First-principles data

Within BEEF-vdW, IrSnZr (space group P-62c) is found to have an a-axis lattice constant of 7.421 angstrom and a c of 7.389 angstrom. In the lab, it shows a = 7.321, c = 7.322 Å (single crystal, single-crystal X-ray diffraction).